First-principles data

| compound | symmetry | functional | remark | energy of formation [eV/atom] | experiment |
|---|---|---|---|---|---|
| copper thiophosphate | No. 31 | BLYP | - | -0.28 | - |
| CsCl-type AlPd | - | B3LYP | - | -0.98 | AlPd (phase not stated): formation enthalpy = -180 kJ/mol |
| gamma-germanium nitride | - | r2SCAN+D4 | - | -0.14 | Ge3N4 (phase not stated): formation enthalpy = -0.0917 eV/atom (298 K) |
| Nb5Ga3 | I4/mcm | revTPSS | - | -0.42 | formation enthalpy = -212 kJ/mol, or -0.2747 eV/atom (powder, high-temperature direct synthesis calorimetry) |
| L21 AlHfNi2 | - | BEEF-vdW | - | -0.63 | formation enthalpy = -232.8 kJ/mol (high-temperature direct synthesis calorimetry) |
| double perovskite TaAlCa2O6 | - | PBEsol | - | -3.16 | - |
| spinel cadmium indium sulfide | - | B3LYP | - | -0.73 | - |
| RuO2 | P42/mnm | SCAN | - | -1.24 | formation enthalpy = -72 kcal/mol (298 K) |
| Hg3Bi2S2Cl8 | No. 12 | RPBE | it relaxed far from the starting structure | -0.66 | - |
| LaTe3 | Cmcm | PBE | - | -1.07 | - |
| BaV2O6·H2O | No. 19 | r2SCAN | - | -2.36 | - |
| YFe3 | R-3m | vdW-DF2 | - | -0.13 | - |
| scheelite SrWO4 | I41/a | r2SCAN | - | -2.89 | formation enthalpy = -393 kcal/mol, or -2.84 eV/atom (298 K) |
| α-Zn2BaAs2 | - | B3LYP | - | -0.81 | - |
| HoFeO3 | Pnma | HSE06 | - | -2.78 | formation enthalpy = -1389 kJ/mol (compiled experimental thermochemistry) |
| hexagonal iron germanide | No. 191 | RPBE | - | -0.09 | - |